Computed values

cubic BaSnO3 (Pm-3m), +2.4% biaxial strain in the (110) plane
functional: PBE
atomic volume: 15.1 A^3/atom
experimental value: unstrained BaSnO3 (Pm-3m): volume 13.87 Å³/atom (diffraction)

ZrMoSiGe (Pmmm, #47)
functional: TPSS
remark: doubtful: it includes the strain energy of another functional's geometry
ΔH_f: -0.28 eV/atom

WMo3S6Se2 (Cm, #8), +4.5% biaxial strain in the (100) plane
functional: GFN1-xTB (tight binding)
remark: doubtful: it relaxed to a cell whose proportions differ from the given one's by over 8%
m_e*: 0.81 m₀

HfVS4 (P-6m2, #187), spins ferromagnetic
functional: LDA
DOS within ~0.4 eV of E_F: 0.454 states/eV per atom
spin polarization near E_F: -13.13 %
maximum local spin moment: 0.580 μ_B

InGa2As3 (Pm, #6), Pm order with 44% unlike pairs
functional: PBE0
remark: doubtful: it includes the strain energy of another functional's geometry
energy per atom referenced to the Pm-ordered phase with 50% unlike pairs: -1.892 meV per atom

Mn2Fe3 (Fmmm, #69), -3.6% biaxial strain in the (001) plane
functional: MEAM (force field)
atomic volume: 11.4 A^3/atom

La2Rh3Ni2B4 (Fmmm)
functional: PBE
ΔH_f: -0.55 eV/atom

ordered AgCl0.5Br0.5 (R-3m, #166), -3% biaxial strain in the (0001) plane
functional: PBE0@PBE
computed minimum direct band gap: 2.821 eV

MgZrH6 (R-3m, #166)
functional: PBE
atomic volume: 7.0 A^3/atom

PbZnI4 (P3m1, #156), +2.4% biaxial strain in the (0001) plane
functional: PBE+D3(BJ)
hole effective mass (harmonic mean over directions): 0.663 m₀
E_strained − E_unstrained: 5.309 meV per atom
average of the two in-plane principal stresses (tension taken as positive): 0.967 GPa

Hg3SeTe2 (P-3m1)
functional: PBEsol
remark: without LO-TO splitting
highest Γ-point phonon frequency: 116 cm-1

Na2CoNiO4 (P-3m1, #164)
functional: PBE
DOS within ~0.2 eV of E_F: 0.382 states/eV per atom
spin polarization near E_F: 77.60 %
maximum local spin moment: 0.773 μ_B

WSeTe, freestanding sheet, +2% uniaxial strain in its plane, at right angles to a shortest lattice vector
functional: GLLB-SC
m_e*: 0.31 m₀

Na3Li2CrO4 (Pmn21)
functional: PBE+U
atomic volume: 12.2 A^3/atom

BaCaZr2O6 (P4/mmm, #123), at 8 GPa
functional: PBE
cell length a: 4.111 Å
lattice parameter c: 8.215 Å
ρ: 5.453 g cm⁻³
avg. NN distance r_NN: 2.209 Å
shortest center-to-vertex distance in the O coordination polyhedron: 2.009 Å
maximum distance from O to its first-shell neighbors: 2.099 Å

C14 TiMn2, -1% biaxial strain in the (0001) plane
functional: revPBE
DOS within ~0.4 eV of E_F: 1.297 states/eV per atom

Hf2GeSiSe2 (P-4m2)
functional: PET-OMat-S (machine-learned potential)
compression modulus: 99 GPa

beta-PbF2, +2.4% biaxial strain in the (001) plane, other dimensions held
functional: PBE
remark: doubtful
hole effective mass (harmonic mean over directions): 5.112 m₀

cotunnite-type ZrO2
functional: HSE06@PBE
computed bandgap energy: 4.78 eV
experimental value: ZrO2 (phase not stated): band gap 5.8 eV (gate oxide)

In6As5Sb (P3m1, #156), -3% biaxial strain in the (11-20) plane
functional: PET-OMat-S (machine-learned potential)
E_strained − E_unstrained: 15.96 meV per atom
average of the two in-plane principal stresses (tension taken as positive): -2.805 GPa

MnNi3O4 (P2/m), -1% biaxial strain in the (001) plane
functional: SevenNet-l3i5 (machine-learned potential)
atomic volume: 9.8 A^3/atom

Ba3SrO2I4 (Cm, #8), -2.4% uniaxial strain along [010]
functional: HSE06@PBE
computed minimum direct band gap: 4.462 eV

LuIn2Si (P4/mmm, #123)
functional: revTPSS
mean Fermi speed: 7.499 10⁵ m/s

Ru3Ni (P-6m2, #187), +1% biaxial strain in the (0001) plane
functional: WC
atomic volume: 13.0 A^3/atom